DFT results

compound	space group	case	method	remark	result	expt.
cubic SnPbCs₂Br₆	Fm-3m	-	DFT-r2SCAN	-	computed band gap 1.3 eV	-
Ta4Nb4C7P	Imm2	-	PET-OMat-S (machine-learned potential)	-	bulk modulus 243 GPa	-
corundum-type indium(III) oxide	R-3c	(0001) surface, 7.4 Å film	HSE06@PBE	-	computed smallest direct gap 2.908 eV	In2O3 (Ia-3): optical gap = 3.75 eV (undoped)
tetragonal Co₂BaAs₂	I4/mmm	(101) surface, 3.7 Å film	r²SCAN+rVV10	doubtful: it includes the strain energy of another functional's geometry	surface energy 1.1 J/m²	-
MgZn4O5	R3m	neutral O vacancy (site 1 of 5), 30-atom cell	HSE06@PBE	-	computed widest gap near the Fermi level 2.411 eV; computed gap between filled and empty levels 2.411 eV	Mg0.2Zn0.8O (wurtzite, P63mc): band gap = 3.58 eV (film, 300 K, UV-Vis transmittance and reflectance)
In2BrI	Amm2	Se substituting for Br, 1 in 6	DFT-PBE	-	computed widest gap near the Fermi level 0.927 eV; computed gap between filled and empty levels 0.000 eV	-
rhombohedral ZrHfCN	R3m	-	DFT-PBE	-	density of states within about 0.4 eV of the Fermi level 0.231 states/eV per atom	-
Cd3ZnTe4	P-43m	neutral Cd interstitial, 32-atom cell, from the pure elements	MS2	doubtful: it includes the strain energy of another functional's geometry	formation energy 1.6 eV	-
monoclinic NiPdGe₂	P2₁/m	-	DFT-PBE	-	formation energy -0.4 eV per atom	-
trigonal ordered SnS₁.₅Te₀.₅	P3m1	neutral S vacancy defect (site 3 of 3), 24-atom cell	PBE+D3(BJ)	-	density of states within about 0.4 eV of the Fermi level 0.269 states/eV per atom	-
wurtzite cadmium telluride	P6₃mc	(10-10) surface, 8.1 Å film	DFT-PBE	-	ionization energy 5.3 eV	CdTe (phase not stated): ionisation energy = 5.78 eV (photothreshold)
CuPt-ordered In₀.₅Al₀.₅P	R3m	(11-20) surface, 4.0 Å film	DFT-PBE	-	computed smallest direct gap 2.146 eV	In0.5Al0.5P (alloy, F-43m): smallest direct gap = 2.61 eV (film, 6e+17 carriers per cm³, p-type cladding layer in laser structure, photoreflectance)
orthorhombic AlFeF₅	Immm	(100) surface, 3.6 Å film	RPBE	-	electron affinity 4.0 eV	-
orthorhombic Co₂LiO₄	Imma	-	DFT-PBEsol	-	lattice constant a 5.555 Å; lattice constant b 5.659 Å; lattice constant c 7.990 Å	-
monoclinic ordered Al₀.₅Ga₀.₅As	Cm	(010) surface, 11.9 Å film	PET-OMAD-S (machine-learned potential)	-	surface energy 0.6 J/m²	-
monoclinic PtNi	C2/m	(100) surface, 4.4 Å film	DFT-PBEsol	doubtful: it includes the strain energy of another functional's geometry	surface energy 2.4 J/m²	-
monoclinic scandium tantalate (ScTaO₄)	P2₁	-	DFT-PBE	doubtful	hole mass (harmonic mean over directions) 2.875 m_e	-
1T-titanium diselenide	P-3m1	free-standing 2D crystal, 5 layers	PBE+D3(BJ)	-	work function 5.3 eV	-
trigonal GaInSc₃Zr	P3m1	-	DFT-PBEsol	doubtful: it includes the strain energy of another functional's geometry	formation energy -0.4 eV per atom	-
trigonal AlScSe₃	P3m1	-	r²SCAN+D3(BJ)	-	lattice constant a 3.854 Å; lattice constant c 9.492 Å	-
tetragonal ordered CuGa₀.₅Al₀.₅Se₂	I-4	neutral Se vacancy defect, 32-atom cell, from the pure elements	PET-OMat-S (machine-learned potential)	-	formation energy 2.6 eV	-
monoclinic ordered In₀.₆Al₀.₄P	Cm	-	DFT-PBE	-	lattice constant a 7.069 Å; lattice constant b 4.081 Å; lattice constant c 16.87 Å	-
orthorhombic GaInScN₃	Imm2	neutral Sc vacancy defect, under -2.4% of biaxial strain in the (001) plane ({001} on the underlying tetragonal axes), 30-atom cell	DFT-PBEsol	-	mean outward shift of the defect site's first shell of neighbours 0.102 Å; largest shift of a host atom 0.194 Å	-
titanium dioxide-II	Pbcn	neutral Li interstitial, 24-atom cell, O-rich	SevenNet-l3i5 (machine-learned potential)	-	formation energy -1.0 eV	-